tetragonal InPS$_4$ (No. 82), at the r²SCAN equilibrium geometry by r2SCAN with independent particles and HSE06's gap, where absorption reaches 1 per μm (remark: by direct transitions alone, 0.15 eV above the indirect gap) -> calculated optical gap 3.65 eV; vs measured: band gap 3.44 eV
KAg2SbS4 (I-42m) by PBE+D3 -> ΔE$_f$ -0.39 eV atom⁻¹